Calculated properties

When coesite (SiO2) is calculated with r2SCAN, the total (electronic + ionic) dielectric constant is 5.1. In the lab, SiO2 (amorphous) shows a static permittivity of 3.78 (298 K).

When HfY2CaO6 [R3, no. 146] is calculated with r2SCAN, the total (electronic + ionic) dielectric constant is 14.4.

When huntite-type ErAl3B4O12 is calculated with r2SCAN, the total (electronic + ionic) dielectric constant is 10.0.

When Zn2Ba2O2TeSe [P3m1, no. 156] is calculated with r2SCAN, the total (electronic + ionic) dielectric constant is 11.6.

We ran r2SCAN and HSE06 on Ba2Cu(AsO4)2 [C2/m] and found that its total (electronic + ionic) dielectric constant is 7.0.

When ZnMg2P2 [P3m1, no. 156] is calculated with r2SCAN, the total (electronic + ionic) dielectric constant is 23.7.

When NaS2 [I-42d] is calculated with r2SCAN, the total (electronic + ionic) dielectric constant is 8.2.

We ran r2SCAN and HSE06 on Na3Cu(NO3)(P2O7)·3H2O [P21/m, no. 11] and found that its total (electronic + ionic) dielectric constant is 5.7.

When Er2O2CN2 [P-3m1, no. 164] is calculated with r2SCAN, the total (electronic + ionic) dielectric constant is 10.7.

We ran r2SCAN on GaCa6N5 [P63/mcm, no. 193] and found that its total (electronic + ionic) dielectric constant is 14.3.

We ran r2SCAN+U and HSE06 on CrCoO3 [R-3, no. 148] and found that its total (electronic + ionic) dielectric constant is 9.7.

When Ga2Mg2BaN4 [Cm, no. 8] is calculated with r2SCAN, the total (electronic + ionic) dielectric constant is 16.2.

We ran r2SCAN on Ho3NdS6 [P21/m, no. 11] and found that its total (electronic + ionic) dielectric constant is 15.6.

We ran r2SCAN on Bi2Ge3O9 [P63/m] and found that its total (electronic + ionic) dielectric constant is 10.8. Experiment gives Bi2Ge3O9 (P63/m) a static permittivity of 9.7 (polycrystal, microwave dielectric measurement).

When OsOCl2 [Immm, no. 71] is calculated with r2SCAN+rVV10 and HSE06, the total (electronic + ionic) dielectric constant is 17.7.

We ran r2SCAN+U and HSE06 on V3W(PO4)6 [P1] and found that its total (electronic + ionic) dielectric constant is 13.5.